Simulation summary

orthorhombic tridymite (SiO$_{2}$) [#20] (-3% uniaxial strain along [001]) was studied in MACE-MPA-0 (machine-learned potential), where its cell volume per atom equals 15.3 Å3/atom. Experimentally, unstrained SiO2 (C2221) has a volume of 15.08 Å³/atom (diffraction).
Within GGA-PBEsol, CO$_{2}$ [#72] is found to have a cell volume per atom of 7.8 Å3/atom. Measurements on CO2 (Pa-3) find a volume of 14.82 Å³/atom (150 K, diffraction).
Within HSE06 hybrid DFT, AlAuSiSe$_{4}$ [#82] is found to have a cell volume per atom of 24.3 Å3/atom.
Within GGA-PBEsol, lanthanum selenide (LaSe$_{2}$) [#71] (+2.25% biaxial strain in the (010) plane) is found to have a cell volume per atom of 29.1 Å3/atom.
Within r2SCAN+rVV10, HfCo3Al2 [P4/mmm] is found to have a cell volume per atom of 12.5 Å3/atom.
In$_{5}$N$_{3}$As$_{2}$ [#5] was studied in r2SCAN meta-GGA, where its cell volume per atom equals 19.8 Å3/atom.
magnesium beryllium carbide (MgBeC$_{4}$) [#65] was studied in r2SCAN+rVV10, where its cell volume per atom equals 11.2 Å3/atom.
lutetium indium aluminum oxide (LuInAl$_{2}$O$_{6}$) [#164] was studied in r2SCAN meta-GGA, where its cell volume per atom equals 11.1 Å3/atom.
Within GGA-PBEsol, intermetallic La$_{2}$PtAu [#160] is found to have a cell volume per atom of 27.6 Å3/atom.
Within r2SCAN meta-GGA, barium strontium scandium sulfide (BaSrSc$_{2}$S$_{6}$) [#8] is found to have a cell volume per atom of 26.0 Å3/atom.
PtHfSSe$_{3}$ [#156] was studied in r2SCAN+D3(BJ), where its cell volume per atom equals 22.9 Å3/atom.
intermetallic MnAu$_{5}$ [#189] (at 9 GPa) was studied in r2SCAN meta-GGA, where its cell volume per atom equals 16.3 Å3/atom.
Al$_{3}$P$_{2}$As [#119] was studied in HSE06 hybrid DFT, where its cell volume per atom equals 21.2 Å3/atom.
Al2PAs [P-4m2] (at 2 GPa) was studied in GGA-PBEsol, where its cell volume per atom equals 21.1 Å3/atom.
Within r2SCAN+D3(BJ), fluorite-type SrCl2 [Fm-3m] (-0.8% uniaxial strain along [110]) is found to have a cell volume per atom of 28.0 Å3/atom. In experiments on unstrained SrCl2 (Fm-3m), the volume is 28.23 Å³/atom (diffraction).
Within PET-OMat-S (machine-learned potential), scandium rhodium platinum boride (ScRh$_{2}$PtB) [#123] is found to have a cell volume per atom of 14.3 Å3/atom.